When W3Mo4 [C2/m] is calculated with MACE-MPA-0 (machine-learned potential), the bulk modulus is 335 GPa.
When PbSnO₂ [P4mm, tetragonal] is calculated with PBE+D3(BJ), the bulk modulus is 38 GPa.
We ran DFT (PBEsol) on Al₃GaSc₂N₆ [Cm, monoclinic] and found that its bulk modulus is 174 GPa.
When ordered Mg₀.₆₂₅Zn₀.₃₇₅ [Amm2, orthorhombic] is calculated with DFT (PBE), the bulk modulus is 45 GPa.
When ordered Sn₀.₄Si₀.₆C [P3m1, trigonal] is calculated with SevenNet-0 (machine-learned potential), the bulk modulus is 182 GPa.
When InAlGa₂S₆ [R3, rhombohedral] is calculated with DFT (PBEsol), the bulk modulus is 92 GPa.
We ran PET-OMat-S (machine-learned potential) on LiZrSiP [P4/nmm] and found that its bulk modulus is 94 GPa.
When ordered PbS₀.₈Se₀.₂ [R3̄m, rhombohedral] is calculated with PET-OMat-S (machine-learned potential), the bulk modulus is 48 GPa.
When Si2N2O [Cmc21] is calculated with DFT (PBEsol), the bulk modulus is 125 GPa.
We ran PET-OMat-S (machine-learned potential) on ZnMgGeSiN₄ [P1, triclinic] and found that its bulk modulus is 166 GPa.
When AlGa₅Sb₂As₄ [P1, triclinic] is calculated with MACE-MPA-0+D3(BJ) (machine-learned potential), the bulk modulus is 64 GPa.
We ran DFT (PBE) on MoSiC2 [P63mc] and found that its bulk modulus is 211 GPa.
We ran DFT (PBEsol) on CdMgSc₆C₂ [Fm3̄m, cubic] and found that its bulk modulus is 94 GPa.
We ran PET-OMat-S (machine-learned potential) on Ti₂CoMgO₆ [R3, rhombohedral] and found that its bulk modulus is 164 GPa.
We ran PET-OMat-S (machine-learned potential) on CuNi₂Co₃ [P3̄m1, trigonal] and found that its bulk modulus is 176 GPa.
When ZrHfPb₂O₆ [P4/mmm, tetragonal] is calculated with DFT (PBEsol), the bulk modulus is 176 GPa.
When Al₄CoRhRu₂ [P4/mmm, tetragonal] is calculated with SevenNet-0 (machine-learned potential), the bulk modulus is 169 GPa.
We ran DFT (PBEsol) on Sc4InGa3N8 [P2/m] and found that its bulk modulus is 176 GPa.
We ran MACE-MPA-0 (machine-learned potential) on AlGaIn₂Sb₃As [Amm2, orthorhombic] and found that its bulk modulus is 47 GPa.
We ran PET-MAD-S 1.6 (machine-learned potential) on Na₄H₃F [Pm3̄m, cubic] and found that its bulk modulus is 27 GPa.
We ran DFT (PBEsol) on BiSnCu₂ [P6̄m2, hexagonal] and found that its bulk modulus is 87 GPa.
We ran SevenNet-0 (machine-learned potential) on NbTa₄HfN₆ [Cm, monoclinic] and found that its bulk modulus is 315 GPa.
Measurements on CdTe (F-43m) find a bulk modulus of 42 GPa (zincblende, powder, high-pressure XRD). When CdTe is calculated with revPBE+D3(BJ), the bulk modulus is 44 GPa.
When CdZnAl2Ga2O8 [Imm2] is calculated with MACE-MPA-0 (machine-learned potential), the bulk modulus is 165 GPa.
We ran DFT (PBEsol) on Mg2AlIn [P2/m] and found that its bulk modulus is 50 GPa.
When TiHfGeSi₃ [C2, monoclinic] is calculated with PET-OMat-S (machine-learned potential), the bulk modulus is 127 GPa.
When Sn₂CuAu [Pnnm, orthorhombic] is calculated with PET-MAD-S 1.6 (machine-learned potential), the bulk modulus is 82 GPa.
When V₂Nb₄C₃N₃ [C2/m, monoclinic] is calculated with PET-OMat-S (machine-learned potential), the bulk modulus is 269 GPa.
When In4ScAlN6 [Cm] is calculated with DFT (PBE), the bulk modulus is 133 GPa.
We ran DFT (PBEsol) on Al₅Ni₂PtRu₂ [P4/mmm, tetragonal] and found that its bulk modulus is 194 GPa.
When AsP₃ [R3̄m, rhombohedral] is calculated with DFT (LDA) (remark: doubtful: differences from other cells or methods may come from unequal k-meshes, smearings or other settings), the bulk modulus is 65 GPa.
When ordered Sr₀.₅Ca₀.₅F₂ [P4/mmm, tetragonal] is calculated with DFT (PBE), the bulk modulus is 70 GPa.